Computed values

1. high quartz (SiO2), uniaxially strained by -2.25% along [0001]: BKS (force field) cell volume per atom 13.8 Å³ per atom [measured: unstrained SiO2 (P6222): volume 13.23 Å³/atom (diffraction)]
2. FeNiB2 (space group Amm2), biaxially strained by -1% in the (001) plane: MACE-MPA-0 (machine-learned potential) cell volume per atom 7.7 Å³ per atom
3. beta-Sb2Te3: PBE+D3(BJ) cell volume per atom 30.8 Å³ per atom [measured: Sb2Te3 (R-3m): volume 31.97 Å³/atom (302 K, diffraction)]
4. CaB6 (space group Pm-3m), +0.8% biaxial strain in the (110) plane: r2SCAN+rVV10 cell volume per atom 10.2 Å³ per atom [measured: unstrained CaB6 (Pm-3m): volume 10.17 Å³/atom (diffraction)]
5. ordered GeS0.4Se0.6 (space group Immm), pressure: 1 GPa: PBE cell volume per atom 21.5 Å³ per atom
6. ordered InGa0.5Al0.5O3 (space group R3), uniaxially strained by -0.75% along [1-100]: PBEsol cell volume per atom 10.6 Å³ per atom
7. LiMnO2 (space group R3m): PBE (remark: not the ground state) cell volume per atom 9.6 Å³ per atom [measured: LiMnO2 (Pmmn): volume 9.17 Å³/atom (diffraction)]
8. NiIn2 (space group P-3m1): PBEsol cell volume per atom 18.7 Å³ per atom